Calculated properties

DFT-r2SCAN run on AgO in C2 finished: volume = 13.3 Å³ per atom [experimental value: AgO (C2/c): volume = 13.33 Å³/atom (diffraction)]
r2SCAN+rVV10 run on SnNa2O2 in Pbca finished: volume = 16.0 Å³ per atom
DFT-r2SCAN run on α-USrO4 finished: volume = 13.7 Å³ per atom
DFT-r2SCAN run on LuCsO2 in P63mc finished: volume = 17.8 Å³ per atom